Calculated properties

Task: estimate the DFT-PBEsol result for AlB2-type LuB2 (remark: without LO-TO splitting).
Answer: highest Γ-point phonon frequency 696 1/cm

Q: What does DFT (r2SCAN) give for SnSi2 [No. 119] ((110)-plane biaxial strain: -1.6%) (remark: without LO-TO splitting)?
A: The highest Γ-point phonon frequency is 450 1/cm.

Task: estimate the DFT-PBEsol result for Sn3SeTe2 [P-3m1] (+2.4% biaxial strain in the (0001) plane) (remark: without LO-TO splitting).
Answer: highest Γ-point phonon frequency 136 1/cm

Task: estimate the EAM (force field) result for Fe7Co5Ni2 [P2/m] (remark: without LO-TO splitting).
Answer: highest Γ-point phonon frequency 306 1/cm

Q: What does PET-OMat-S (machine-learned potential) give for Hf3Si4Ge7 [Cm] (remark: without LO-TO splitting)?
A: The highest Γ-point phonon frequency is 347 1/cm.

Task: estimate the PBE+D3(BJ) result for Bi3InS3Se3 [R3m] (remark: without LO-TO splitting).
Answer: highest Γ-point phonon frequency 254 1/cm

Task: estimate the MACE-MPA-0 (machine-learned potential) result for SnCs2GeCl6 [No. 83] (remark: without LO-TO splitting).
Answer: highest Γ-point phonon frequency 275 1/cm

Q: What does PET-OMAD-S+D3(BJ) (machine-learned potential) give for ZnCdSe2 [No. 160] ((0001)-plane biaxial strain: +3%) (remark: without LO-TO splitting)?
A: The highest Γ-point phonon frequency is 217 1/cm.

Task: estimate the PET-OMat-S (machine-learned potential) result for GeWO5 [No. 38] (remark: without LO-TO splitting).
Answer: highest Γ-point phonon frequency 847 1/cm

Task: estimate the DFT (LDA) result for ZrPI [No. 156] (remark: without LO-TO splitting).
Answer: highest Γ-point phonon frequency 325 1/cm

Q: What does rigid-ion Morse (force field) give for ZnCr2O4 [I41/amd] (remark: doubtful; without LO-TO splitting)?
A: The highest Γ-point phonon frequency is 846 1/cm.
As measured, ZnCr2O4 (cubic spinel, Fd-3m) has a highest zone-centre phonon of 688 cm⁻¹ (single crystal, 300 K, Raman scattering).

Task: estimate the DFT-PBEsol result for PbAg [No. 221] (remark: without LO-TO splitting).
Answer: highest Γ-point phonon frequency 83 1/cm

Task: estimate the DFT-PBEsol result for GaScY2N4 [No. 10] (remark: without LO-TO splitting).
Answer: highest Γ-point phonon frequency 616 1/cm

Task: estimate the DFT-PBEsol result for Ca6PBiCl6 [P4/mmm] (remark: without LO-TO splitting).
Answer: highest Γ-point phonon frequency 330 1/cm

Task: estimate the DFT-PBE result for Fe2CoGa [P4/mmm] (remark: without LO-TO splitting).
Answer: highest Γ-point phonon frequency 275 1/cm

Task: estimate the Tersoff (force field) result for Ge9Si [No. 119] (sheared by +1.2% between the [001] and [100] axes) (remark: without LO-TO splitting).
Answer: highest Γ-point phonon frequency 433 1/cm

Q: What does PET-OMAD-S (machine-learned potential) give for AlScY6N8 [No. 166] (remark: without LO-TO splitting)?
A: The highest Γ-point phonon frequency is 605 1/cm.

Task: estimate the SevenNet-0 (machine-learned potential) result for Bi2Mg2Ca [No. 164] (-4.5% [11-20] uniaxial strain, lateral dimensions fixed) (remark: without LO-TO splitting).
Answer: highest Γ-point phonon frequency 201 1/cm

Task: estimate the PBEsol+D3(BJ) result for MgO [Fm-3m] (remark: without LO-TO splitting).
Answer: highest Γ-point phonon frequency 413 1/cm
In the lab, it shows a highest zone-centre phonon of 396.5 cm⁻¹ (rocksalt, single crystal, 295 K, infrared reflectance).

Q: What does PET-MAD-S 1.6 (machine-learned potential) give for V2ScN2I [No. 187] (remark: without LO-TO splitting)?
A: The highest Γ-point phonon frequency is 467 1/cm.

Task: estimate the DFT-PBEsol result for GeSi5 [P3m1] (+1.5% biaxial strain in the (0001) plane) (remark: without LO-TO splitting).
Answer: highest Γ-point phonon frequency 488 1/cm

Task: estimate the MACE-MPA-0 (machine-learned potential) result for NiPdRu6Si4 [No. 6] (remark: without LO-TO splitting).
Answer: highest Γ-point phonon frequency 331 1/cm

Q: What does DFT (r2SCAN) give for HfTi3O8 [P-42m] (remark: without LO-TO splitting)?
A: The highest Γ-point phonon frequency is 795 1/cm.

Task: estimate the SevenNet-0 (machine-learned potential) result for BiTiSr2O6 [No. 123] (remark: without LO-TO splitting).
Answer: highest Γ-point phonon frequency 683 1/cm

Q: What does GFN1-xTB (tight binding) give for B20 CoSi (ε_biax = -4.5% in the (001) plane, all other strains zero) (remark: without LO-TO splitting)?
A: The highest Γ-point phonon frequency is 537 1/cm.
In the lab, unstrained CoSi (B20 cubic, P213) shows a highest zone-centre phonon of 423.4 cm⁻¹ (single crystal, 40 K, inelastic neutron scattering).

Task: estimate the PET-MAD-S 1.6 (machine-learned potential) result for In6SbBi [No. 187] (remark: without LO-TO splitting).
Answer: highest Γ-point phonon frequency 103 1/cm

Task: estimate the DFT-PBEsol result for GaPO4 [No. 82] (fixed AlPO4 cell) (remark: without LO-TO splitting).
Answer: highest Γ-point phonon frequency 1034 1/cm

Q: What does DFT (r2SCAN) give for TiScN2 [No. 123] (at 5 gigapascals) (remark: without LO-TO splitting)?
A: The highest Γ-point phonon frequency is 619 1/cm.

Task: estimate the Stillinger-Weber (force field) result for ZnHgSe2 [No. 156] (remark: without LO-TO splitting).
Answer: highest Γ-point phonon frequency 317 1/cm

Q: What does DFT-PBEsol give for TaLuO4 [No. 115] (remark: without LO-TO splitting)?
A: The highest Γ-point phonon frequency is 675 1/cm.

Q: What does DFT-PBE give for SrGeO3 [R32] (at 15 GPa) (remark: without LO-TO splitting)?
A: The highest Γ-point phonon frequency is 790 1/cm.

Q: What does PET-OMAD-S (machine-learned potential) give for WZ GaAs ((0001)-plane biaxial strain: +1.5%) (remark: without LO-TO splitting)?
A: The highest Γ-point phonon frequency is 247 1/cm.
In the lab, GaAs (P63mc) shows a highest zone-centre phonon of 267 cm⁻¹ (nanostructure, Raman scattering at room temperature).